DFT results

Crystal & Space group & Case & experimental value & Theory & Remark & Result \\
\hline
Sr2FeNbO6 & C2/m & - & - & r2SCAN+rVV10 & not the ground state & magnetic moment per atom 0.50 μB/atom \\
Pt3Ge & P63/mmc & - & - & HSE06 & - & formation energy from the elements -0.24 eV/atom \\
cubic LaAlO3 & Pm-3m & - & LaAlO3 (perovskite, R-3c): band gap = 5.6 eV & LDA & - & calculated energy band gap 3.43 eV \\
P & R$\bar{3}$m & uniaxially strained by +2.4% along [0001] & P (Cmce): exciton binding = 0.0097 eV (at 12 K, by infrared magneto-reflection, on a single crystal); unstrained P (white, I-43m): refractive index = 2.144 (at 589 nm, 298 K) & HSE06+BSE & - & binding energy of the lowest zero-momentum exciton 0.862 eV; lowest bright exciton energy 3.573 eV; refractive index at 589 nm including excitonic effects 2.331 \\
Ge3N & Cmmm & - & - & HSE12s & - & calculated energy band gap 0.00 eV \\
Ca2 Lu2 O5 & P4/mmm & - & - & WC & - & formation energy from the elements -3.20 eV/atom \\
Bi1 Pd6 Zr1 & P4/mmm & - & - & BEEF-vdW & - & formation energy from the elements -0.51 eV/atom \\
Mg2 O8 P2 Sr1 & R$\bar{3}$ & - & - & mBEEF & - & conduction-band effective mass 0.46 mₑ \\
Au4 Pd1 Y1 & Cmcm & - & - & HSE06 & - & formation energy from the elements -0.57 eV/atom \\
Cs1 P1 Zn1 & P$\bar{6}$m2 & - & - & optB88-vdW & - & lowest optical phonon frequency at Γ (imaginary shown as negative) 77.42 cm⁻¹ \\
ordered MgMn$_{2}$Se$_{2}$Te$_{0.5}$S$_{0.5}$ & Cm & - & - & LDA & - & calculated energy band gap 0.16 eV \\
Mn1 Pb1 Sc1 & P4/nmm & - & - & HSE06 & doubtful: it includes the strain energy of another functional's geometry & formation energy from the elements -0.18 eV/atom \\
PbHfO3 & P4mm & - & PbHfO3 (perovskite, Pbam): band gap = 3.4 eV (optical measurement) & PBEsol & - & calculated energy band gap 2.19 eV \\
Mg1 S6 Zn5 & C222 & uniaxially strained by -3% along [001] & - & GW (G₀W₀@PBEsol) & - & calculated lowest direct bandgap 3.403 eV; median optical excitation energy 7.555 eV \\
Bi1 Ge1 Sc1 Se2 Y3 & Pm & - & - & HSE03 & - & volume 25.4 Å³ per atom \\
Ca2 N3 Nb1 & C2/c & in the Sr$_{2}$NbN$_{3}$ lattice & - & PBEsol & - & conduction-band effective mass 1.12 mₑ \\
Sr2CaI6 & C2/m & - & - & rev-vdW-DF2 & - & formation energy from the elements -2.00 eV/atom \\
Ca2Al2Te5 & P-3m1 & - & - & rSCAN & - & conduction-band effective mass 0.18 mₑ \\
Al3 N2 P1 & Cmc2$_{1}$ & - & - & r2SCAN & - & volume 13.0 Å³ per atom \\
Ca3 Co1 O1 & Pm$\bar{3}$m & ferromagnetic alignment & - & r2SCAN & - & magnetic moment per atom 0.15 μB/atom \\
In9 Ir2 La1 & P6/mmm & - & - & r2SCAN & - & density 8.990 g/cm³; average nearest-neighbour interatomic distance 2.840 Å; lattice constant a 8.941 Å; unit cell dimension c 4.154 Å; avg. NN distance at the La site (20 neighbors) 4.012 Å \\
Nb2CoIr & Pmn21 & -1.5% biaxial strain in the (010) plane & - & r2SCAN & - & volume 15.4 Å³ per atom \\
NiAs-type NbS & - & uniaxially strained by +3% along [1$\bar{1}$00] & - & HLE17 & - & average DOS within approximately ±0.2 eV of the Fermi level 0.736 states/eV per atom; Fermi velocity averaged over the Fermi surface 4.862 10⁵ m/s \\
Cr1 Hf1 N3 Nb1 & C2/c & - & - & HSE12s & - & magnetic moment per atom 0.53 μB/atom \\